Compound  Space group  System  Method  Remark  Result  experiment
Y6WO12  R-3  +1.5% biaxial strain in the (11-20) plane  DFT (PBEsol)  -  volume 13.5 Å³/atom  unstrained Y6WO12 (R-3): volume 13.45 Å³/atom (diffraction)
Sn2HfSiO8  No. 65  -  DFT (LDA)  -  hole mass (harmonic mean over directions) 1.721 m_e  -
Ag2ScGaSSe3  No. 1  -  HISS  -  calculated band gap 2.96 eV  -
NaZr2AsTe2  No. 166  -  DFT (r2SCAN)  -  lattice constant a 4.023 Å; lattice constant c 32.47 Å; density 5.862 g/cm³; mean distance to the nearest neighbour 2.874 Å  -
Ca3CdF4Cl4  No. 6  -  SevenNet-0+D3(BJ) (machine-learned potential)  -  formation energy -2.89 eV/atom  -
AgHg2InS4  No. 121  [001] axis strained uniaxially by +3%  hybrid DFT (HSE06)  -  calculated band gap 0.92 eV  -
CsCl-type LiPd  -  -  DFT (r2SCAN)  -  lattice constant a 2.960 Å; density 7.259 g/cm³; mean distance to the nearest neighbour 2.563 Å; shortest distance from Pd to its first shell of neighbours 2.563 Å; longest distance from Pd to its first shell of neighbours 2.563 Å  a = 2.977 Å (diffraction)
Ti3ZnAl2  Cmmm  -  r2SCAN+SOC  -  formation energy -0.38 eV/atom  -
Ga3BNAs3  Cm  -  MACE-MPA-0 (machine-learned potential)  without LO-TO splitting  highest zone-center phonon frequency 605 cm-1  -
MgRh2In  No. 225  -  DFT (r2SCAN)  -  lattice constant a 6.292 Å; density 9.196 g/cm³; mean distance to the nearest neighbour 2.725 Å  -
Cs3F2Br  No. 164  -  DFT (r2SCAN)  -  density 4.344 g/cm³; mean distance to the nearest neighbour 3.138 Å; lattice constant a 4.491 Å; lattice constant c 11.31 Å; mean distance from the Br site to its 6 nearest neighbours 3.545 Å  -
CaHfPt2Al  I-4m2  -  DFT (PBEsol)  -  resistivity times mean free path, ρλ (along c) 17.47 10⁻¹⁶ Ω m²  -
InGaPAs  P2221  -  revPBE0  -  volume 24.5 Å³/atom  -
NbPd2Al  No. 123  P = 8 GPa  hybrid DFT (HSE06)  -  volume 14.4 Å³/atom  -
LaHgPO  P4/nmm  -  DFT (LDA)  -  volume 18.8 Å³/atom  -
Al5C3N  No. 186  uniaxial ε_[11-20] = +1%, ε_⊥ = 0  DFT (PBEsol)  without LO-TO splitting  highest zone-center phonon frequency 861 cm-1  unstrained Al5C3N (P63mc): highest zone-centre phonon 855 cm⁻¹ (powder, Raman backscattering)
Sr2ScAg3  P4/mmm  -  r2SCAN+D3(BJ)+SOC  -  density of states within about 0.2 eV of the Fermi level 0.736 states/eV per atom  -
Pb3Zn2Se2Te3  No. 8  -  MACE-MPA-0 (machine-learned potential)  -  formation energy -0.40 eV/atom  -
K3Sc3SeS2Te3  No. 8  -  DFT (PBEsol)  -  bulk modulus 40 GPa  -
Nb4Au3  No. 191  -  PET-OMat-S (machine-learned potential)  -  volume 18.2 Å³/atom  -
Mg6SeTe5  No. 146  ε_biax = +3% in the (10-10) plane  DFT (PBEsol)  -  volume 33.0 Å³/atom  -
In4PAs2Sb  No. 111  -  DFT (r2SCAN)  without LO-TO splitting  highest zone-center phonon frequency 287 cm-1  -
YZrP2  No. 166  -  DFT (PBEsol)  -  elastic constant C13 85.57 GPa; elastic constant C33 184.7 GPa; elastic constant C44 102.2 GPa; Drude plasma energy (mean over directions) 5.009 eV; Drude plasma energy (in the basal plane) 5.053 eV; Drude plasma energy (along c) 4.921 eV  -
PdGeS4  No. 10  P = 8 GPa  DFT (LDA)  -  volume 16.3 Å³/atom  -